Calculated properties

A (110)-oriented surface of Mg4Ag5Zn intermetallic [P4/mmm] (4.6 Å thin film) was studied in vdW-DF-cx, where its mean density of states in a window of roughly ±0.2 eV centred on EF equals 0.447 states/eV per atom.
The (100) surface of Mg5In2Ga [I4/mmm] (11.1 Å film) was studied in HSE06 (remark: doubtful), where its mean density of states in a window of roughly ±0.2 eV centred on EF equals 0.375 states/eV per atom.
Sr2NiCu [R3m] was studied in HISS, where its mean density of states in a window of roughly ±0.2 eV centred on EF equals 0.591 states/eV per atom and its Fermi velocity averaged over the Fermi surface equals 5.722 10⁵ m/s.
Ca4Mg intermetallic [P-42_1c] was studied in WC, where its mean density of states in a window of roughly ±0.2 eV centred on EF equals 1.143 states/eV per atom.
A (100)-oriented film of ZrCoPt2 intermetallic (approximately 8 Å in thickness, {110}-oriented with respect to the parent tetragonal axes) was studied in r²SCAN, where its mean density of states in a window of roughly ±0.2 eV centred on EF equals 0.703 states/eV per atom, its spin polarization around the Fermi energy equals -27.02 % and its maximum spin magnetic moment on a single atom equals 2.096 μB.
The (100) surface of Mg2Pd5Al [Pbam] (10.8 Å film) was studied in vdW-DF2, where its mean density of states in a window of roughly ±0.2 eV centred on EF equals 0.310 states/eV per atom.
A (110)-oriented surface of LaYAgZn intermetallic [F-43m] (12.9 Å thin film) was studied in HSEsol, where its mean density of states in a window of roughly ±0.2 eV centred on EF equals 0.755 states/eV per atom.
Within HSEsol, a (101)-oriented surface of TaRu2 intermetallic [I4_1/amd] (7.6 Å thin film) is found to have a mean density of states in a window of roughly ±0.2 eV centred on EF of 0.668 states/eV per atom.
SbAs2Se6 (010) [C2/c] (10.4 Å thin film) was studied in r²SCAN, where its mean density of states in a window of roughly ±0.2 eV centred on EF equals 0.358 states/eV per atom.
A (100)-oriented surface of LaAg3Al intermetallic [I4mm] (8.6 Å thin film) was studied in r²SCAN (remark: doubtful), where its mean density of states in a window of roughly ±0.2 eV centred on EF equals 0.551 states/eV per atom.
A (001)-oriented surface of Cu2InSn intermetallic [Pmmn] (14.3 Å thin film) was studied in LDA, where its mean density of states in a window of roughly ±0.2 eV centred on EF equals 0.384 states/eV per atom.
Within r²SCAN, a (101)-oriented film of Mg3AuAg2 intermetallic (≈9-Å-thick layer, film plane {310} in the underlying cubic frame, outermost Ag exchanged for Li) is found to have a mean density of states in a window of roughly ±0.2 eV centred on EF of 0.386 states/eV per atom.
A (001)-oriented surface of Nb2V2C3 (niobium vanadium carbide) [C2/m] (10.0 Å thin film) was studied in HSE06, where its mean density of states in a window of roughly ±0.2 eV centred on EF equals 0.364 states/eV per atom.
AuAgSn2 intermetallic [P2_1/m] was studied in BEEF-vdW, where its mean density of states in a window of roughly ±0.2 eV centred on EF equals 0.407 states/eV per atom.
Within GGA-PBEsol, La2Pd2SiAs (11-20) [P-6m2] (6.4 Å thin film) is found to have a mean density of states in a window of roughly ±0.2 eV centred on EF of 0.843 states/eV per atom.
Within r2SCAN+rVV10, a 2D sheet of Ni2PTe2 [P6_3/mmc] (3 monolayers) is found to have a mean density of states in a window of roughly ±0.2 eV centred on EF of 0.501 states/eV per atom.
Within optB88-vdW, a (110)-oriented film of ZrTiCoPd intermetallic (approximately 8 Å thick, indexed in the unit cell of the ordered structure) is found to have a mean density of states in a window of roughly ±0.2 eV centred on EF of 0.882 states/eV per atom.
In experiments on Ni (Fm-3m), the ordered moment is 0.62 μB (for Ni, neutron scattering). Within r²SCAN, gamma-nickel is found to have a mean density of states in a window of roughly ±0.2 eV centred on EF of 1.282 states/eV per atom, a Fermi velocity averaged over the Fermi surface of 3.410 10⁵ m/s, a spin polarization around the Fermi energy of -78.13 % and a maximum spin magnetic moment on a single atom of 0.739 μB.
Within GGA-PBEsol, the (001) surface of ZrTi3Nb3 [P21/m] (14.6 Å film) is found to have a mean density of states in a window of roughly ±0.2 eV centred on EF of 1.516 states/eV per atom.
Within TM, a (101)-oriented surface of CsRh2As2 (cesium rhodium arsenide) [I4/mmm] (3.8 Å thin film) (remark: doubtful) is found to have a mean density of states in a window of roughly ±0.2 eV centred on EF of 1.022 states/eV per atom.
Within GGA-PBEsol, a (10-10)-oriented film of Mg5Bi intermetallic (t_film ≈ 8 Å, surface ∥ parent {11-20}_hex) is found to have a mean density of states in a window of roughly ±0.2 eV centred on EF of 0.436 states/eV per atom.
Within r²SCAN, a (010)-oriented surface of Ta2WMo2 intermetallic [Fmm2] (6.8 Å thin film) is found to have a mean density of states in a window of roughly ±0.2 eV centred on EF of 0.951 states/eV per atom.
The (100) surface of FeCo4Ge [C2/m] (14.9 Å film) was studied in HSE06, where its mean density of states in a window of roughly ±0.2 eV centred on EF equals 0.212 states/eV per atom, its spin polarization around the Fermi energy equals 2.09 % and its maximum spin magnetic moment on a single atom equals 3.192 μB.
A (001)-oriented surface of Zr2Pd2Au intermetallic [Cmcm] (7.3 Å thin film) was studied in HSE06, where its mean density of states in a window of roughly ±0.2 eV centred on EF equals 0.487 states/eV per atom.